## ordered WSe<sub>1.5</sub>Te<sub>0.5</sub> (P3m1, no. 156)
PBE+D3(BJ) results
volume: 21 Å³/atom

## MoPtS<sub>4</sub> (P-6m2, no. 187), +1.6% uniaxial strain along [11-20], other dimensions held
GFN1-xTB (tight binding) results
remark: doubtful: this method may have relaxed the cell to another structure than the given one
density of states within about 0.2 eV of the Fermi level: 0.778 states/eV per atom
energy relative to the unstrained cell: -26.82 meV/atom
uniaxial stress, positive in tension: 2.418 GPa

## 2H-copper gallium oxide
HSE03 results
calculated smallest direct gap: 3.519 eV
experiment: CuGaO2 (Pna21): optical gap 1.47 eV (at an unstated temperature, by diffuse reflectance, on a powder)

## CrVO4-type PVO<sub>4</sub>, spins alternating (001) planes
DFT-PBE results
largest spin moment on one atom: 2.058 μB
energy relative to the ferromagnetic start: -29.54 meV per V atom
experiment: PVO4 (Cmcm): ordered moment 0.8 μB (for V, 2 K, neutron powder diffraction)

## Ni (Fm-3m)
DFT (LDA) results
density of states within about 0.2 eV of the Fermi level: 1.651 states/eV per atom
mean Fermi velocity: 2.839 10⁵ m/s
spin polarisation near the Fermi level: -78.43 %
shear modulus (Hill average): 111.3 GPa
Young's modulus (Hill average): 290.8 GPa
elastic constant C11: 342.9 GPa
experiment: shear modulus 76 GPa (fcc), Young's modulus 210 GPa (approximate), C11 246.5 GPa (single crystal, 293 K, adiabatic)

## silver indium selenide (AgInSe<sub>2</sub>) (P4/nmm, no. 129), +3% biaxial strain in the (001) plane
DFT-PBEsol results
strain normal to the (001) plane: -3.330 %

## Hf<sub>3</sub>S<sub>5</sub>Se (P3m1, no. 156)
PBE+D3(BJ) results
mean electron mass: 0.54 m_e

## Ti<sub>8</sub>C<sub>5</sub> (R-3m, no. 166)
DFT-PBE results
density of states within about 0.4 eV of the Fermi level: 0.511 states/eV per atom

## InGa<sub>2</sub>P<sub>3</sub> (I-4m2, no. 119)
DFT-PBE results
calculated smallest direct gap: 1.274 eV

## TiZr<sub>2</sub>O<sub>6</sub> (Immm, no. 71)
DFT (r2SCAN) results
energy of formation: -3.4 eV/atom

## ε-iron monosilicide (P2<sub>1</sub>3, no. 198)
DFT-PBE results
bulk modulus: 220 GPa
experiment: bulk modulus 160 GPa (B20, powder, neutron diffraction)

## ZrWO<sub>5</sub> (Pm, no. 6), -1.5% biaxial strain in the (100) plane
DFT-PBEsol results
volume: 13 Å³/atom

## MnCo2Pd (P4mm)
DFT (r2SCAN) results
remark: doubtful: it includes the strain energy of another functional's geometry
energy of formation: -0.1 eV/atom

## ZrSi<sub>3</sub>C<sub>2</sub>Ge<sub>2</sub> (P3m1, no. 156)
PET-OMAD-S (machine-learned potential) results
energy of formation: 0.0 eV/atom

## lithium gallate (LiGaO<sub>2</sub>) (Pna2<sub>1</sub>, no. 33), -0.5% biaxial strain in the (010) plane
PET-OMat-S (machine-learned potential) results
volume: 11 Å³/atom
experiment: unstrained LiGaO2 (Pna21): volume 10.75 Å³/atom (diffraction)

## ordered In<sub>0.25</sub>Ga<sub>0.5</sub>Al<sub>0.25</sub>Sb (Pmm2, no. 25)
DFT (r2SCAN) results
volume: 31 Å³/atom

## MnZrO<sub>2</sub>Br<sub>2</sub> (Pmm2, no. 25)
rev-vdW-DF2 results
largest spin moment on one atom: 4.349 μB

## SnBi<sub>2</sub>Te<sub>4</sub> (I-4m2, no. 119)
MACE-MPA-0 (machine-learned potential) results
volume: 36 Å³/atom

## molybdenum monocarbide (MoC) (F-43m, no. 216)
DFT-PBE results
volume: 13 Å³/atom

## Sc5Al3N8 (P2/m)
optB88-vdW results
calculated smallest direct gap: 0.570 eV

## NiO, sheet
DFT (r2SCAN) results
net moment: 0.7 μB/atom

## H<sub>2</sub>SeO<sub>4</sub> (P2<sub>1</sub>2<sub>1</sub>2<sub>1</sub>, no. 19), -0.5% uniaxial strain along [010]
r²SCAN+D3(BJ) results
longest distance from O to its first shell of neighbours: 1.624 Å
mean transverse strain: 0.119 %

## MnFe2Co2Ni7 (Pmmm), -1% biaxial strain in the (001) plane
PET-OMat-S (machine-learned potential) results
energy relative to the unstrained cell: 1.476 meV/atom
mean in-plane stress, positive in tension: -2.188 GPa

## Re<sub>3</sub>Co<sub>5</sub> (Pmm2, no. 25)
MACE-MPA-0 (machine-learned potential) results
remark: without LO-TO splitting
top optical phonon: 224 cm-1

## ordered Ta<sub>0.8</sub>Nb<sub>0.2</sub>C (P-6m2, no. 187)
DFT-PBE results
remark: doubtful: it includes the strain energy of another functional's geometry
energy of formation: -0.2 eV/atom

## MgSnO<sub>2</sub> (P4mm, no. 99)
PBE+D3(BJ) results
volume: 17 Å³/atom

## SrNdZnTaO<sub>6</sub> (F-43m, no. 216)
LAK results
remark: not the ground state
largest spin moment on one atom: 2.953 μB

## Ba<sub>2</sub>ScTaO<sub>6</sub> (P4/mmm, no. 123)
revPBE results
mean electron mass: 0.45 m_e

## Li<sub>2</sub>AgGe (R-3m, no. 166), at 1.5 GPa
DFT-PBE results
density of states within about 0.4 eV of the Fermi level: 0.185 states/eV per atom

## ordered Hf<sub>0.5</sub>Zr<sub>0.5</sub>N (P-6m2, no. 187)
RPBE results
density of states within about 0.2 eV of the Fermi level: 0.284 states/eV per atom
mean Fermi velocity: 5.609 10⁵ m/s

## Ba<sub>3</sub>Al<sub>2</sub>Sn<sub>2</sub> (Immm, no. 71)
AM05 results
density of states within about 0.2 eV of the Fermi level: 0.383 states/eV per atom

## Hf<sub>2</sub>ZrNbN<sub>4</sub> (Cmmm, no. 65), -3% uniaxial strain along [001]
DFT (r2SCAN) results
longest distance from N to its first shell of neighbours: 2.269 Å
mean transverse strain: 0.865 %